Crystal & Space group & System & Functional & Result & measured \\
\hline
Mo6CuZn3N2 & R32 & neutral N vacancy, N-rich & DFT-r2SCAN & E$_{form}$ 1.74 eV & - \\
Li11CuZr4Nb4Te8O48 & P1 & - & r2SCANh & atomic volume 11.0 A^3/atom & - \\
Hf5As4 & Cmce & (100) surface & DFT-r2SCAN & work function 4.23 eV & - \\
In$_6$Zr$_9$N$_{13}$ & P$\bar{3}$m1 & - & DFT-r2SCAN & K$_0$ 118 GPa & - \\
TaRe4C3 & P-6m2 & - & DFT-r2SCAN & atomic volume 11.5 A^3/atom & - \\
KPb5ScO12 & Pnma & - & r2SCAN+rVV10 & atomic volume 15.0 A^3/atom & - \\
GdBe$_2$Ge$_2$ & I4/mmm & (116) slab & DFT-r2SCAN & E$_{surf}$ 0.79 J/m^2 & - \\
La3CdAlS7 & P63 & - & r2SCAN+rVV10 & K$_0$ 63 GPa & - \\
GeMoSi2Te3O2F16 & C2 & - & DD-r2SCANH with spin-orbit coupling & calculated electronic band gap 3.74 eV & - \\
B$_7$AsO$_{12}$ & P2$_1$3 & - & DFT-HSE06 & calculated electronic band gap 6.73 eV & - \\
Mg4CdO5 & C2/m & (31-2) surface & DFT-r2SCAN & E$_{surf}$ 0.94 J/m^2 & - \\
RbHf$_6$N$_7$ & R3m & - & DFT-r2SCAN & K$_0$ 197 GPa & - \\
Cs$_4$Li$_4$Cu$_2$Ga$_2$Se$_5$S$_3$ & C2 & - & DFT-r2SCAN & E$_f$ -1.19 eV/atom & - \\
tetragonal Mn3Ge & I4/mmm & - & DFT-r2SCAN & K$_0$ 122 GPa & Mn3Ge (hexagonal kagome, antiferromagnetic, P63/mmc): bulk modulus 65.9 GPa (single crystal, 300 K, resonant ultrasound spectroscopy) \\
MoPt$_8$ & I4/mmm & (301) slab & DFT-r2SCAN & E$_{surf}$ 1.82 J/m^2 & - \\
La5Sn3C & P63/mcm & (21-32) surface & DFT-r2SCAN & E$_{surf}$ 0.81 J/m^2 & - \\